First-principles data

Crystal & System & Theory & Volume [Å³ per atom] & experiment \\
\hline
fluorite-type PtAl$_2$ & +1.5% biaxial strain in the (110) plane & DFT-r2SCAN & 17.4 & unstrained PtAl2 (Fm-3m): volume = 17.20 Å³/atom (diffraction) \\